Simulation summary

Within PBE+D3(BJ), trigonal Mo1 S6 Se2 W3 [P3m1, no. 156] (+1.5% uniaxial strain along [11-20]) is found to have a lattice constant a of 3.187 Å, a lattice constant c of 24.47 Å, a density of 7.630 g/cm³, a mean distance to the nearest neighbour of 2.424 Å, a shortest distance from W to its first shell of neighbours of 2.402 Å and a longest distance from W to its first shell of neighbours of 2.532 Å.
body-centered cubic V was studied in GGA-PBEsol, where its lattice constant a equals 2.960 Å, its density equals 6.525 g/cm³, its mean distance to the nearest neighbour equals 2.563 Å, its shortest distance from V to its first shell of neighbours equals 2.563 Å and its longest distance from V to its first shell of neighbours equals 2.563 Å. As measured, V (Im-3m) has a = 3.03 Å (bcc) and a density of 5.96 g/cm³ (bcc, 298 K).
rhombohedral Nb1 S2 [R-3m, no. 166] was studied in PBE+D3(BJ), where its lattice constant a equals 3.320 Å, its lattice constant c equals 17.82 Å, its density equals 4.600 g/cm³ and its mean distance to the nearest neighbour equals 2.467 Å. When Nb1 S2 (phase not stated) is measured, the density is 4.6 g/cm³.
monoclinic Ag3 O4 V1 [C2/c, no. 15] (-2.25% biaxial strain in the (001) plane) was studied in r²SCAN, where its lattice constant a equals 9.855 Å, its lattice constant b equals 4.873 Å, its lattice constant c equals 10.41 Å, its density equals 6.427 g/cm³, its mean distance to the nearest neighbour equals 1.907 Å and its shortest distance from Ag to its first shell of neighbours equals 2.161 Å. In experiments on Ag3 O4 V1 (C2/c), a = 10.176, b = 4.978, c = 10.214 Å (single crystal, 100 K, single-crystal X-ray diffraction, on the paper's own axes).
Within r²SCAN, rhombohedral Ni1 Ru1 [R-3m, no. 166] (+3% biaxial strain in the (0001) plane) is found to have a lattice constant a of 2.679 Å, a lattice constant c of 12.27 Å, a density of 10.43 g/cm³, a mean distance to the nearest neighbour of 2.564 Å, a shortest distance from Ru to its first shell of neighbours of 2.564 Å and a longest distance from Ru to its first shell of neighbours of 2.679 Å.
Within r²SCAN, monoclinic C2 Mo3 N2 Nb1 [Pm, no. 6] (-1.6% biaxial strain in the (010) plane) is found to have a lattice constant a of 4.950 Å, a lattice constant b of 2.942 Å, a lattice constant c of 5.632 Å, a density of 8.763 g/cm³, a mean distance to the nearest neighbour of 2.167 Å and a shortest distance from Nb to its first shell of neighbours of 2.184 Å.
rhombohedral Al1 In1 O6 Sc2 [R3, no. 146] (+1.5% biaxial strain in the (0001) plane) was studied in DFT-LDA, where its lattice constant a equals 5.239 Å, its lattice constant c equals 13.66 Å, its density equals 5.029 g/cm³, its mean distance to the nearest neighbour equals 1.970 Å, its shortest distance from Sc to its first shell of neighbours equals 2.029 Å and its longest distance from Sc to its first shell of neighbours equals 2.180 Å.
tetragonal Co1 O4 Tl6 [P4₂/nmc, no. 137] was studied in PBE+U, where its lattice constant a equals 8.115 Å and its lattice constant c equals 9.090 Å.
TaNbP2 [Imm2] was studied in DFT-LDA, where its lattice constant a equals 3.294 Å, its lattice constant b equals 3.307 Å, its lattice constant c equals 11.25 Å, its density equals 9.099 g/cm³, its mean distance to the nearest neighbour equals 2.504 Å and its shortest distance from Nb to its first shell of neighbours equals 2.504 Å.
Within GGA-PBEsol, orthorhombic MgGeN₂ [Pna2₁, no. 33] is found to have a lattice constant a of 5.499 Å, a lattice constant b of 6.620 Å, a lattice constant c of 5.174 Å, a density of 4.407 g/cm³, a mean distance to the nearest neighbour of 1.913 Å and a shortest distance from Ge to its first shell of neighbours of 1.853 Å. In experiments on MgGeN2 (Pna21), a = 5.502, b = 6.625, c = 5.184 Å (293 K, powder XRD, on the paper's own axes) and the density is 4.41 g/cm³ (X-ray density, X-ray powder diffraction).
Within GGA-PBEsol, CoNi3Al4 [R-3m] (+3% biaxial strain in the (0001) plane) is found to have a lattice constant a of 4.155 Å, a lattice constant c of 19.54 Å, a density of 5.847 g/cm³, a mean distance to the nearest neighbour of 2.428 Å, a shortest distance from Co to its first shell of neighbours of 2.436 Å and a longest distance from Co to its first shell of neighbours of 2.531 Å.
tetragonal Hf2 N5 Ti2 Zr1 [I4/mmm, no. 139] (+0.75% biaxial strain in the (001) plane) was studied in GGA-PBEsol, where its lattice constant a equals 3.145 Å, its lattice constant c equals 21.99 Å, its density equals 9.376 g/cm³, its mean distance to the nearest neighbour equals 2.164 Å, its shortest distance from N to its first shell of neighbours equals 2.130 Å and its longest distance from N to its first shell of neighbours equals 2.296 Å.
cubic Cu5 Zn8 [I-43m, no. 217] was studied in GGA-PBE, where its lattice constant a equals 8.883 Å, its density equals 7.966 g/cm³, its mean distance to the nearest neighbour equals 2.547 Å, its shortest distance from Cu to its first shell of neighbours equals 2.537 Å and its longest distance from Cu to its first shell of neighbours equals 2.827 Å. Experimentally, it has a = 8.869 Å (gamma-brass type, neutron diffraction).
Within GGA-PBEsol, rhombohedral Ag1 Na1 Nb2 O6 [R3, no. 146] (at 2 GPa) is found to have a lattice constant a of 5.465 Å, a lattice constant c of 13.69 Å, a density of 5.808 g/cm³, a mean distance to the nearest neighbour of 1.992 Å and a mean distance from the Ag site to its 6 nearest neighbours of 2.529 Å.
Within GGA-PBEsol, trigonal Cu3 In4 Ni5 [P3m1, no. 156] (-2% uniaxial strain along [0001]) is found to have a lattice constant a of 4.261 Å, a lattice constant c of 10.36 Å, a density of 9.618 g/cm³, a mean distance to the nearest neighbour of 2.534 Å, a shortest distance from Ni to its first shell of neighbours of 2.522 Å and a longest distance from Ni to its first shell of neighbours of 3.055 Å.
trigonal Co1 Cu1 Ni1 [P3m1, no. 156] (-3% uniaxial strain along [1-100]) was studied in GGA-PBE, where its lattice constant a equals 2.458 Å, its lattice constant c equals 6.235 Å, its density equals 9.027 g/cm³, its mean distance to the nearest neighbour equals 2.457 Å, its shortest distance from Cu to its first shell of neighbours equals 2.458 Å and its longest distance from Cu to its first shell of neighbours equals 2.576 Å.